compound	symmetry	system	theory	remark	result	measured
cubic molybdenum	Im3̄m, no. 229	(111)-oriented surface, t_film = 4.6 Å	DFT-PBE	doubtful	density of states within about 0.2 eV of the Fermi level 0.684 states/eV per atom	-
cubic AlGa₃P₄	P4̄3m, no. 215	-	DFT-PBEsol	-	volume 20 Å³ per atom	-
gadolinia	-	film, in (0001) orientation,, t ≈ 12 Å, outermost O atoms replaced with Se	DFT-PBEsol	-	calculated band gap 0.7 eV	-
rhombohedral MgZn₅O₆	R3, no. 146	-	DFT-PBE	-	lattice constant a 5.694 Å; lattice constant c 15.86 Å	-
orthorhombic Fe₃Co	Cmmm, no. 65	(010)-oriented surface, t_film = 7.9 Å	MEAM (force field)	-	surface energy 2.3 J/m²	-
tetragonal Ge₂CO₂	I4̄m2, no. 119	-	PBE+D3	without LO-TO splitting	top optical phonon 769 cm⁻¹	-
anti-CdI2-type Ti2O	P-3m1	(10-10) surface, 10.2 Å film	DFT-PBEsol	-	mean distance to the nearest neighbour 2.053 Å; distance between the film's outermost nuclei 8.955 Å; shortest distance between two atoms 1.980 Å	-
WMoS4	Cmmm	-	DFT-r2SCAN	-	volume 18 Å³ per atom	-
Fe4Ni	Fmmm	(010) surface, 4.0 Å film	SevenNet-0 (machine-learned potential)	-	surface energy 1.5 J/m²	-
hexagonal SnSSe	P6₃mc, no. 186	-	HSEsol	-	calculated band gap 1.2 eV	SnSSe (alloy, P-3m1): band gap = 1.59 eV (nanostructure, diffuse reflectance)
fluorite-type cobalt disilicide	-	(111)-oriented surface, t_film = 18.4 Å	DFT-r2SCAN	-	density of states within about 0.2 eV of the Fermi level 0.451 states/eV per atom	-
tetragonal Sr₂CuO₂I₂	I4/mmm, no. 139	freestanding sheet, 3L	DFT (LDA)	-	work function 6.3 eV	-
rhombohedral Ti₄NbReIr₂	R3̄m, no. 166	neutral Re antisite on the Ir site (Re_Ir), 32 atoms per supercell	DFT (LDA)	-	mean outward shift of the defect site's first shell of neighbours 0.000 Å; largest shift of a host atom 0.009 Å	-
MgNb2O5	Cmcm	(001) surface, 9.8 Å film	DFT-PBEsol	-	mean distance to the nearest neighbour 1.923 Å; distance between the film's outermost nuclei 8.198 Å; shortest distance between two atoms 1.793 Å	-
rhombohedral PbMgSeTe	R3m, no. 160	(112̄0)-oriented surface, t_film = 4.3 Å	DFT-r2SCAN	-	ionization potential 5.4 eV	-
hexagonal InAlO₃	P6₃/mmc, no. 194	neutral vacancy on the In sublattice (V_In), 30 atoms per supercell	DFT (LDA)	-	net spin moment of the cell 3 μB; largest spin moment on one atom 0.283 μB	-